{"formula": "CsCuZrS3", "sg": "Cmcm, no. 63", "xc": "r2SCAN+D4", "theoretical E_gap [eV]": 0.9, "measured": "band gap 1.42 eV (diffuse reflectance)"}
{"formula": "cubic rubidium hexabromostannate", "xc": "HSE06 hybrid DFT", "theoretical E_gap [eV]": 2.6}